{"compound": "BiInO4", "space_group": "Cmmm, orthorhombic", "system": "(001) in-plane biaxial strain of -0.75%", "method": "SevenNet-l3i5 (machine-learned potential)", "average volume per atom [Å3/atom]": 13.8}
{"compound": "Cd5SSe2Te2", "space_group": "R3m, rhombohedral", "method": "LDA", "average volume per atom [Å3/atom]": 22.7}
{"compound": "Al2RuTi", "space_group": "Fm-3m, cubic", "method": "PBEsol", "average volume per atom [Å3/atom]": 14.3}
{"compound": "Ta2Nb2NiPd", "space_group": "P4mm", "method": "PBEsol", "average volume per atom [Å3/atom]": 15.9}
{"compound": "GaIn2Hf", "space_group": "I-4m2, tetragonal", "method": "OFR2", "average volume per atom [Å3/atom]": 19.9}
{"compound": "L12 CrNi3", "space_group": "Pm-3m", "method": "HSE06", "remark": "doubtful", "average volume per atom [Å3/atom]": 11.6}
{"compound": "GaAlSe3", "space_group": "Cc, monoclinic", "method": "WC", "average volume per atom [Å3/atom]": 27.5}
{"compound": "Al2InP2Sb", "space_group": "I-4m2, tetragonal", "method": "LDA", "average volume per atom [Å3/atom]": 24.1}
{"compound": "LiScSn2O6", "space_group": "R3", "method": "PBEsol", "average volume per atom [Å3/atom]": 11.5}
{"compound": "Sn2BaTl2Te4", "space_group": "C2/m, monoclinic", "system": "[010] axis strained uniaxially by -1.5%", "method": "MACE-MPA-0 (machine-learned potential)", "average volume per atom [Å3/atom]": 37.9}
{"compound": "Cd4Hg3S6Se", "space_group": "R3m", "system": "at 2 GPa", "method": "PET-MAD-S 1.6+D3(BJ) (machine-learned potential)", "average volume per atom [Å3/atom]": 25.0}
{"compound": "CuGaI4", "space_group": "I-4", "system": "at 1.5 GPa", "method": "CHGNet 0.3.0+D3(BJ) (machine-learned potential)", "average volume per atom [Å3/atom]": 31.7, "experiment": "CuGaI4 (I-4) at ambient pressure: volume 35.91 Å³/atom (diffraction)"}